At the GGA-PBEsol level, NbCrPt6 in P-6m2, hexagonal (remark: doubtful: two programs disagree under PBEsol) shows a total magnetic moment per atom of 0.38 μB per atom.
At the rSCAN level, CrPt6P in P4/mmm, tetragonal shows a total magnetic moment per atom of 0.52 μB per atom.
According to r²SCAN, UPt2In in I4/mmm, tetragonal ((001)-plane biaxial strain: +2%) has a total magnetic moment per atom of 0.00 μB per atom.
According to r²SCAN, Gd3S2F4 in I4/mmm (remark: doubtful: the run may have ended in a false, metastable or unconverged electronic or spin state) has a total magnetic moment per atom of 2.30 μB per atom.
According to BLYP, TiMnRuAl in F-43m, cubic (collinear uudd ordering) has a total magnetic moment per atom of 0.00 μB per atom.
At the HSE level, MnPd8 in I4/mmm (-1% biaxial strain in the (110) plane) shows a total magnetic moment per atom of 0.80 μB per atom.
According to MS1, FeAlSn in I4mm, tetragonal has a total magnetic moment per atom of 0.33 μB per atom.
According to r²SCAN, NpMn2Si2 in I4/mmm, tetragonal has a total magnetic moment per atom of 1.77 μB per atom.
At the HSE level, ordered Mg1.5Zn0.5VO4 in R-3m, rhombohedral shows a total magnetic moment per atom of 0.14 μB per atom.
At the HSE level, MnRhCoSi in F-43m, cubic shows a total magnetic moment per atom of 1.27 μB per atom.
According to r²SCAN, BaVSe2H in P4/mmm, tetragonal (remark: not the ground state) has a total magnetic moment per atom of 0.00 μB per atom.
At the mBEEF level, NdAgIn3 in I4mm, tetragonal shows a total magnetic moment per atom of 0.75 μB per atom.
At the HSE level, PuSb (plutonium monoantimonide) in P4/mmm, tetragonal (remark: doubtful: it relaxed to a cell whose proportions differ from the given one's by over 8%) shows a total magnetic moment per atom of 2.72 μB per atom. Experiment gives PuSb (Fm-3m) a net moment of 0.335 μB/atom (by magnetisation measurements).
At the GGA-PBEsol level, NaRuBiSbO6 in R3 shows a total magnetic moment per atom of 0.10 μB per atom.
According to GGA-PBEsol, Co3CuAl3 in R3m, rhombohedral (remark: doubtful) has a total magnetic moment per atom of 0.34 μB per atom.
At the HSE level, Ag3CrF7 in Cm (on the lattice of Ag3TiF7) shows a total magnetic moment per atom of 0.18 μB per atom.
At the GGA-PBEsol level, Cr3FeCo4 in I4/mmm (-3% biaxial strain in the (001) plane) (remark: doubtful) shows a total magnetic moment per atom of 0.00 μB per atom.
At the r²SCAN level, Zr6TiV3Ag2 in Cmmm (remark: doubtful) shows a total magnetic moment per atom of 0.37 μB per atom.
At the rVV10 level, RhMnNi2Se8 in C2/m, monoclinic (at 4 GPa) (remark: not the ground state) shows a total magnetic moment per atom of 0.21 μB per atom.
At the OFR2 level, YCo3Ni2 in P6/mmm, hexagonal (parallel spins) shows a total magnetic moment per atom of 0.80 μB per atom.
At the r²SCAN level, ReF6 (rhenium hexafluoride) in R-3, rhombohedral (at the lattice parameters of MnF6) shows a total magnetic moment per atom of 0.14 μB per atom.
According to vdW-DF-cx, Cu2CoPbSe4 in I-42m, tetragonal has a total magnetic moment per atom of 0.29 μB per atom.
According to HSE, L12 Ni3Fe has a total magnetic moment per atom of 1.52 μB per atom. When it is measured, the saturation moment per atom is 1.2 μB (Cu3Au type, ordered, approximate).
According to HLE17, NdPd2Sn2 in I4/mmm, tetragonal (-1% [100] uniaxial strain) has a total magnetic moment per atom of 0.87 μB per atom.